First-principles data

Calculations on TiTaW4 [F-43m] with SevenNet-0 (machine-learned potential) (remark: without LO-TO splitting) yield a highest optical phonon frequency at Γ of 206 cm^-1.
Calculations on trigonal Te [P3121] with LDA (remark: without LO-TO splitting) yield a highest optical phonon frequency at Γ of 126 cm^-1. As measured, it has a highest zone-centre phonon of 142 cm⁻¹ (Raman).
Calculations on Sr4Se3 [R-3m] with rev-vdW-DF2 (remark: without LO-TO splitting) yield a highest optical phonon frequency at Γ of 183 cm^-1.
Calculations on Ir3Pt2Ni [C2/m] with PBEsol (remark: without LO-TO splitting) yield a highest optical phonon frequency at Γ of 233 cm^-1.
With WC, we obtain for PdTe [Fm-3m] (remark: without LO-TO splitting) a highest optical phonon frequency at Γ of 143 cm^-1.
With PET-OMat-S+D3(BJ) (machine-learned potential), we obtain for C14H10Br4FeS9 [P-1] (remark: without LO-TO splitting) a highest optical phonon frequency at Γ of 3075 cm^-1.
Calculations on Cu6Sn [R-3m] with MACE-MPA-0 (machine-learned potential) (remark: without LO-TO splitting) yield a highest optical phonon frequency at Γ of 203 cm^-1.
Calculations on hafnium germanate [I-4m2] with PBEsol (remark: without LO-TO splitting) yield a highest optical phonon frequency at Γ of 733 cm^-1.